Computed values

PBE+D3(BJ) predicts that ideal beta-cristobalite GeO2 (-1% biaxial strain in the (110) plane) has a computed energy gap of 2.56 eV. In experiments on unstrained GeO2 (rutile, P42/mnm), the band gap is 4.68 eV (10 K, optical absorption).
r²SCAN predicts that ordered Sc0.5Al0.5N (space group Cm) (-0.5% biaxial strain in the (010) plane) has a volume of 12.2 Å^3/atom.